Calculated properties

* ordered ZnS0.5Te0.5 (#122): PET-MAD-S 1.6 (machine-learned potential) formation enthalpy -0.77 eV/atom
* Pt2Co (#139): PBEsol V/N 13.6 Å^3/atom
* CrSCl, 2D form, two layers, turned 180°, Cl over Cr: HSE06 (remark: doubtful) electron affinity 5.53 eV
* Bi2InSr (#123): PET-MAD-S 1.6 (machine-learned potential) elastic stiffness constant C44 17.89 GPa, ν_VRH 0.354, aggregate compressional wave velocity V_P 2.605 km/s, shear sound speed (polycrystalline) 1.236 km/s, θ_D from elastic constants 131.6 K
* ZnHg5S2Te4 (#156): r2SCAN unit cell dimension a 4.447 Å, c lattice constant 21.79 Å, theoretical density 7.308 g/cm^3, average nearest-neighbor distance 2.647 Å, avg. NN distance (S) 2.431 Å
* Hf6FeSe2 (P-62m): r²SCAN+rVV10 V/N 18.4 Å^3/atom
* BaCsSb (#194): TPSS V/N 42.7 Å^3/atom
* CrTiLiNaSe4 (#10), 1 + 1 superlattice: PBEsol magnetic moment 0.49 μB/atom
* BiK2RbCs3As (#156), 1 + 1 superlattice: HSE06 theoretical density 3.609 g/cm^3, average nearest-neighbor distance 3.682 Å, unit cell dimension a 6.186 Å, c lattice constant 11.75 Å, mean interatomic distance between bismuth and its 11 nearest neighbouring atoms 3.946 Å, mean interatomic distance between arsenic and its 11 nearest neighbouring atoms 3.871 Å
* MnSnNi6 (P4/mmm), 1 + 1 superlattice: PBEsol+SOC DOS near E_F (about ±0.4 eV) 1.040 states/eV per atom, maximum local spin moment 3.077 Bohr magnetons, maximum absolute site-resolved orbital moment m_orb 0.018 Bohr magnetons
* Cu2AgTa (#139): SevenNet-0 (machine-learned potential) Hill shear modulus 53.31 GPa, Young's modulus (Voigt–Reuss–Hill average) 144.9 GPa, ω_max(Γ) of the simulation cell 203.6 cm⁻¹, ν_VRH 0.359, aggregate compressional wave velocity V_P 4.504 km/s, shear sound speed (polycrystalline) 2.112 km/s
* AlAg (P-3m1), 2 + 2 superlattice: r2SCAN theoretical density 6.767 g/cm^3, average nearest-neighbor distance 2.749 Å, unit cell dimension a 2.929 Å, c lattice constant 8.908 Å, mean interatomic distance between aluminum and its 12 nearest neighbouring atoms 2.839 Å, mean interatomic distance between silver and its 12 nearest neighbouring atoms 2.887 Å
* SnZnS2, sheet, two layers, turned 180°, S over a hollow: r²SCAN+rVV10 unit cell dimension a 3.792 Å, average nearest-neighbor distance 2.431 Å, thickness between the outermost atoms 12.31 Å, interlayer separation d (center to center) 7.741 Å
* Zn3NiGd2 (#25): r2SCAN DOS near E_F (about ±0.4 eV) 0.680 states/eV per atom, spin polarization P close to the Fermi level 8.50 %, maximum local spin moment 6.916 Bohr magnetons
* Ag2CsI2Br (#63): r2SCAN (remark: doubtful) harmonic average of the effective mass of holes over crystal directions 1.161 m_e
* HfNiAuSi2 (I-4m2): rSCAN (remark: doubtful: it includes the strain energy of another functional's geometry) formation enthalpy -0.41 eV/atom
* Zn2PbBaSb2F2 (#99), 1 + 1 superlattice: r2SCAN theoretical density 6.780 g/cm^3, average nearest-neighbor distance 2.664 Å, unit cell dimension a 4.348 Å, c lattice constant 9.807 Å, mean interatomic distance between lead and its 4 nearest neighbouring atoms 2.673 Å, mean interatomic distance between barium and its 4 nearest neighbouring atoms 2.572 Å
* ScAlTe2 (P-3m1), 4 + 4 superlattice: HSE06 DOS near E_F (about ±0.4 eV) 0.367 states/eV per atom
* Al2SeSBrCl (Pm), 2 + 2 superlattice: GW (G0W0 from HSE06) E_onset (α = 10 μm⁻¹) 6.508 eV, reflectivity R(λ = 589 nm) 10.25 %, index of refraction n for 589 nm light 1.942, extinction coefficient at 589 nm 0.000, index of refraction n for 193 nm light 2.616, extinction coefficient at 193 nm 0.120
* ScSbIn2O6 (#146), 1 + 1 superlattice: vdW-DF-cx calculated band gap 2.04 eV
* Ru2V3Nb3 (#38), 1 + 1 superlattice: optB88-vdW DOS near E_F (about ±0.4 eV) 0.762 states/eV per atom
* antiperovskite SnSr3O (#221): PBEsol V/N 26.4 Å^3/atom
* NbScN2 (#160): PET-MAD-S 1.6 (machine-learned potential) elastic stiffness constant C44 163.9 GPa, ν_VRH 0.201, aggregate compressional wave velocity V_P 8.802 km/s, shear sound speed (polycrystalline) 5.384 km/s, θ_D from elastic constants 796.1 K
* TiO2-II (Pbcn): HSE06 calculated band gap 4.13 eV [experiment: TiO2 (Pbcn): band gap = 3.18 eV (powder, nanostructure, valence-loss EELS and UV-VIS diffuse reflectance)]